Computed values

formula, symmetry, case, functional, remark, formation energy [eV per atom], observed
AlGaS2Te, "Imm2, No. 44", 1:1 superlattice, r2SCAN+rVV10, -, -0.89, -
Ru2BC, "P-6m2, No. 187", 1:1 superlattice, MACE-MPA-0 (machine-learned potential), -, 0.09, -
Mg2RuIrZn2, Cm, 2 + 2 superlattice, r²SCAN, doubtful: it includes the strain energy of another functional's geometry, -0.19, -
LaNi2Pb, "Pmma, No. 51", -, PBEsol, -, -0.38, -
delafossite silver aluminium oxide, "R-3m, No. 166", -, BLYP, doubtful: it includes the strain energy of another functional's geometry, -2.16, -
Ti3Pt, "Pm-3m, No. 221", -, mBEEF, doubtful: it includes the strain energy of another functional's geometry, -0.58, -
Ti2CoSb, "P2_1/m, No. 11", -, LDA, doubtful: it includes the strain energy of another functional's geometry, -0.44, -
TiNiPt2Ga2, "Amm2, No. 38", -, SOGGA, doubtful: it includes the strain energy of another functional's geometry, -0.61, -
IrGe, "Pnma, No. 62", -, r²SCAN, -, -0.33, "formation enthalpy = -66.2 kJ/mol, or -0.343 eV per atom (by direct synthesis calorimetry)"
Cu2InAlS2Se2, "P1, No. 1", -, SCAN, doubtful: it includes the strain energy of another functional's geometry, -0.70, -
AgCu2, "Cmcm, No. 63", -, BLYP, doubtful: it includes the strain energy of another functional's geometry, 0.14, -
VCr2, "Fd-3m, No. 227", -, PBEsol, -, 0.05, -